Compound & Symmetry & Case & Functional & Remark & Result & measured \\
\hline
GaScN₂ & R3̄m, No. 166 & under 5 GPa & DFT-r2SCAN & - & volume per atom 10.2 Å³ per atom & - \\
In4TeN3 & Pm-3m & - & DFT (LDA) & doubtful: it includes the strain energy of another functional's geometry & heat of formation 0.70 eV/atom & - \\
SnCdPb₂Se₄ & R3m, No. 160 & -0.8% strain applied along the [0001] axis & DD-PBE0 & - & calculated Eg^dir 0.448 eV & - \\
CGe₂Si₅ & I4̄2m, No. 121 & under +0.75% shear between [110] and [001] & GFN1-xTB (tight binding) & - & strain energy 0.225 meV/atom; shear stress 0.494 GPa & - \\
Cu₄NiRh₂ & I4/mmm, No. 139 & - & PBEsol+SOC & - & net spin moment 0.12 μB per atom & - \\
GeSi5 & I-4m2 & -2.4% uniaxial strain along [001] & rev-vdW-DF2 & - & volume per atom 20.5 Å³ per atom & - \\
PtCo₃Si₄ & R3, No. 146 & - & GFN1-xTB (tight binding) & - & volume per atom 12.6 Å³ per atom & - \\
NaZnP & P-6m2 & - & AM05 & - & lowest zone-centre optic mode frequency (negative when imaginary) 112.6 1/cm & - \\
Ru₂Nb₂TaN₅ & P3m1, No. 156 & - & DFT-r2SCAN & - & heat of formation -0.37 eV/atom & - \\
Mo₅Lu & P4/mmm, No. 123 & under uniaxial strain of +1% in the [100] direction, other dimensions fixed & PET-OMAD-S (machine-learned potential) & without LO-TO splitting & highest-frequency Γ mode without LO–TO splitting 248 1/cm & - \\
rock-salt barium monoxide & Fm3̄m, No. 225 & (001) biaxial strain, ε = -0.5% & DFT-r2SCAN & - & lattice thermal conductivity (κxx + κyy + κzz)/3 at 300 K 3.851 W/m·K; phonon thermal conductivity perpendicular to the c-axis at 300 K 3.881 W/m·K; κL,c(300 K) 3.791 W/m·K; isotropic average of the lattice thermal conductivity tensor at 300 K in the absence of isotopic disorder 3.857 W/m·K & unstrained BaO (Fm-3m): thermal conductivity = 2.3 W/(m K) (300 K), thermal conductivity = 3 W/(m K) (300 K, experimental value quoted from Landolt-Börnstein) \\
AlFeCo₂ & Fm3̄m, No. 225 & -3.6% strain applied along the [001] axis & DFT-HSE06 & - & lowest zone-centre optic mode frequency (negative when imaginary) 237.5 1/cm & - \\
Ti3O & R-3c & - & DFT-HSE06 & - & calculated bandgap energy 0.00 eV & - \\
Ir₇Nb & Fm3̄m, No. 225 & - & MACE-MPA-0 (machine-learned potential) & - & compression modulus 394 GPa & - \\
Cu₈Ru₃Ni & P3̄m1, No. 164 & at the lattice parameters of Co₃NiCu₈ & DFT (LDA) & - & D(E) averaged from about 0.4 eV below to about 0.4 eV above EF 0.668 states/eV per atom & - \\
iridium(IV) sulfide & P4₂/mnm, No. 136 & - & rev-vdW-DF2 & - & volume per atom 17.6 Å³ per atom & IrS2 (Pnma): volume = 16.54 Å³/atom (diffraction) \\
Nb₆CN₅ & P6̄m2, No. 187 & - & vdW-DF-cx & doubtful: it includes the strain energy of another functional's geometry & heat of formation -1.38 eV/atom & - \\
Al₄Zr₃Hf & Cm, No. 8 & - & DFT-PBEsol & - & D(E) averaged from about 0.2 eV below to about 0.2 eV above EF 0.695 states/eV per atom; shear modulus (VRH average) 71.75 GPa; VRH Young's modulus 178.6 GPa; polycrystalline Poisson's ratio ν (Hill average) 0.245; longitudinal acoustic velocity (polycrystalline average) 5.894 km s⁻¹; isotropic aggregate VS 3.427 km s⁻¹ & - \\
Pb₅Te₃SSe & Cm, No. 8 & - & DFT-HSE06 & - & calculated bandgap energy 1.15 eV & - \\
CdI2-type tin(IV) selenide & - & under 1 GPa & r²SCAN+D3(BJ) & - & change in cell volume -3.335 % & - \\
In3GaAs3Sb & Pm & -1.5% uniaxial strain along [001] & DFT-PBEsol & - & strain energy 1.461 meV/atom; uniaxial stress (tension positive) -1.093 GPa & - \\
ZrTi3Zn2N2 & Pm & - & DFT-r2SCAN & - & heat of formation -1.11 eV/atom & - \\
Ga₅IrSc & P4/mmm, No. 123 & - & BLYP & - & D(E) averaged from about 0.2 eV below to about 0.2 eV above EF 0.360 states/eV per atom & - \\
WVP₂ & Pmc2₁, No. 26 & - & DFT-r2SCAN & - & D(E) averaged from about 0.2 eV below to about 0.2 eV above EF 0.574 states/eV per atom & - \\